Mn3Si in Pm-3m
functional: DFT-r2SCAN
volume: 12 Å³/atom
observed: Mn3Si (Fm-3m): volume = 11.67 Å³/atom (diffraction)